At the rVV10 level, C12H4I4Te2S4 in P-1 shows a mean atomic volume of 19.8 Å3/atom.

At the rSCAN level, TiCrIrZn in F-43m (-3% uniaxial strain along [001], other dimensions held) shows a density of states within about 0.2 eV of the Fermi energy of 0.119 states/eV per atom, a spin polarization near E_F of 12.93 % and a maximum local spin moment of 2.904 Bohr magnetons.

According to DFT-PBEsol, ordered SrSe0.25Te0.75 in No. 65 has a calculated min. direct gap of 1.555 eV.

According to r2SCAN+rVV10, Sc2FeAlC in P4/mmm has a formation energy of -0.41 eV atom⁻¹.

According to TASK, Be1 Cd5 S3 Te3 in No. 8 ((001) in-plane biaxial strain of -3.6%) has a calculated min. direct gap of 1.929 eV.

According to GW (G0W0@HSE06), 2H-YCuO2 in P63/mmc (+2.4% biaxial strain in the (10-10) plane, other dimensions held) has a calculated min. direct gap of 4.347 eV.

At the DFT-PBEsol level, dysprosium cesium selenide (DyCsSe2) in No. 166 (in the unit cell of DyTlSe2) (remark: doubtful) shows a density of states within about 0.2 eV of the Fermi energy of 1.493 states/eV per atom.

According to MS2, Mn1 N2 Si1 in No. 194 (in the unit cell of MnCN2) has a calculated E_g of 0.00 eV. Experimentally, unstrained Mn1 N2 Si1 (Pna21) has a band gap of 3.5 eV (powder, diffuse reflectance).

According to HSE06+D3(BJ), Bi2 Cu2 O2 S1 Se1 in No. 99 has a calculated min. direct gap of 1.507 eV. As measured, BiCuOS0.5Se0.5 (alloy, P4/nmm) has a band gap of 0.89 eV (infrared diffuse reflectance).

At the PET-OMat-S (machine-learned potential) level, LaZr2Ir2 intermetallic in No. 139 shows a bulk modulus of 120 GPa.

At the r2SCAN0 level, Al2B6N5P3 in P3m1 (+2% uniaxial strain along [1-100]) shows a calculated min. direct gap of 2.462 eV and a median photon energy of the optical transitions of 9.230 eV.

At the BEEF-vdW level, mercury zinc telluride (Hg3Zn4Te7) in No. 160 ((0001) in-plane biaxial strain of -1.5%) shows a mean atomic volume of 32.9 Å3/atom.

At the AM05 level, hafnium titanium germanide (Hf2TiGe) in No. 63 shows a density of states within about 0.2 eV of the Fermi energy of 0.805 states/eV per atom.

At the HISS level, Sr6AlGaO2 in P4/mmm (P4/mmm order with 33% unlike pairs) shows a calculated E_g of 0.00 eV.

At the AK13 level, C4 Hf1 Si3 in No. 38 (Imm2 site ordering, fraction of unlike pairs = 42%) shows a threshold energy for strong absorption (10 per micrometer) of 3.252 eV, a spectral reflectance at 589 nm of 25.88 %, a n at 589 nm of 3.071, an absorption index k at 589 nm of 0.000, a n at 193 nm of 2.820 and an absorption index k at 193 nm of 1.905.

At the r2SCAN+D3(BJ) level, I5 P1 in No. 129 shows a length of lattice vector a of 8.328 Å, a c-axis lattice parameter of 6.915 Å, a ρ_calc of 4.609 g/cm3, a mean nearest-neighbour (NN) spacing of 2.597 Å, a shortest I–neighbor distance in the first coordination shell of 2.423 Å and a maximum distance from I to its first-shell neighbors of 2.684 Å.